Computed values

| compound | symmetry | case | functional | remark | result | measured |
|---|---|---|---|---|---|---|
| TiPt2S3Se3 | R3, #146 | on the lattice of TiSn2S3Se3 | TASK | - | computed bandgap energy 1.30 eV | - |
| Sc6Zn6SnPb2 | C2/m, #12 | - | MACE-MPA-0 (machine-learned potential) | - | V/N 20.1 Å^3/atom | - |
| Ta2NbWCo8 | P-4m2, #115 | - | r2SCAN | - | real part of the complex refractive index at 589 nm 2.647; real part of the complex refractive index at 193 nm 1.330 | - |
| HfSiO4 (hafnium orthosilicate) | F-43m, #216 | +2.4% uniaxial strain along [110] | r2SCAN | - | V/N 23.0 Å^3/atom | unstrained HfSiO4 (I41/amd): volume = 10.73 Å³/atom (diffraction) |
| Ge2Si11C | Imm2, #44 | on the lattice of Sn2Si11C | LDA | - | D(E) averaged from about 0.4 eV below to about 0.4 eV above EF 0.065 states/eV per atom | - |
| Zn7Se5Te2 | R3m, #160 | - | r2SCAN | - | V/N 24.4 Å^3/atom | - |
| WPt2Co | Cmcm, #63 | at 4 GPa | PBEsol | - | D(E) averaged from about 0.2 eV below to about 0.2 eV above EF 0.893 states/eV per atom; spin polarization near the Fermi level -32.63 %; maximum local spin moment 0.391 μ_B; magneto-crystalline anisotropy energy per atom (positive values indicate an easy axis) -0.061 meV/atom; magnetocrystalline anisotropy energy density (positive for an easy axis) -0.716 MJ/m³; μ_orb of the most magnetic element 0.012 μ_B | - |
| ZnGaAlSe4 | I-4, #82 | - | r2SCAN | - | direction-averaged hole mass mh (harmonic mean) 0.405 m0 | - |
| Cd2Zn2SeTe3 | Amm2, #38 | - | HSE06 | - | D_calc 5.568 g/cc; mean distance to the closest neighbouring atom 2.634 Å; unit-cell edge length a 4.391 Å; b 8.828 Å; lattice parameter c 12.58 Å | - |
| Mo2GaC MAX phase | P63/mmc, #194 | -1.6% uniaxial strain along [0001] | PBEsol | - | D(E) averaged from about 0.2 eV below to about 0.2 eV above EF 0.558 states/eV per atom; E_strain 1.380 meV/atom; σ (uniaxial, tension positive) -2.424 GPa | - |
| Fe6Si | R-3m, #166 | at 2.5 GPa | LDA | - | net magnetic moment μ 1.64 μB/atom | - |
| BiGaO3 | P4mm, #99 | - | HSE06+D3 | - | effective mass of electrons 0.36 m0 | - |
| RbAgSiF6 | P312 | - | LDA | - | incompressibility 35 GPa | - |
| ScPt2Cd | P4/mmm, #123 | - | TM | - | V/N 17.1 Å^3/atom | - |
| Zn6TiO8 | Fm-3m, #225 | - | rigid-ion Morse (force field) | - | longitudinal sound speed in the polycrystalline material 6.548 km/s; aggregate shear-wave velocity VS 3.740 km/s; Debye temperature from elastic wave velocities 576.4 K | - |
| Lu6Zn4CdSi | Cmmm, #65 | - | BEEF-vdW | - | D(E) averaged from about 0.4 eV below to about 0.4 eV above EF 0.643 states/eV per atom | - |
| In4N2AsSb | P-4m2, #115 | - | r2SCAN | - | V/N 22.7 Å^3/atom | - |
| C2H3P | Cmc21 | - | HSE06+BSE | - | binding energy of the first direct exciton 2.781 eV; lowest bright exciton energy 3.887 eV | - |
| HfTiMo2Si8 | P2, #3 | - | r2SCAN | - | V/N 14.2 Å^3/atom | - |
| LiCo2SbSe4 | I-42m, #121 | -1% biaxial strain in the (001) plane | r2SCAN | - | V/N 22.1 Å^3/atom | - |
| NaAlSi | P4/nmm | +2% biaxial strain in the (001) plane, other dimensions held | PBEsol | - | lowest zone-center optical phonon frequency (negative if imaginary) 100.1 cm^-1 | - |
| Co3Pt2PdNi6 | Pmm2, #25 | - | r2SCAN | - | D(E) averaged from about 0.4 eV below to about 0.4 eV above EF 0.968 states/eV per atom; spin polarization near the Fermi level -70.69 %; maximum local spin moment 2.098 μ_B | - |
| AgZrPO5 | C2/c | - | MACE-MPA-0 (machine-learned potential) | - | incompressibility 96 GPa | - |
| CuZrF6 (copper(II) hexafluorozirconate) | I4/m, #87 | - | OFR2 | doubtful: it includes the strain energy of another functional's geometry | formation energy per atom -2.86 eV/atom | - |